PBE predicts that B2 CoFe has a volume of 11.6 Å^3/atom. In experiments on it, the volume is 11.66 Å³/atom (diffraction).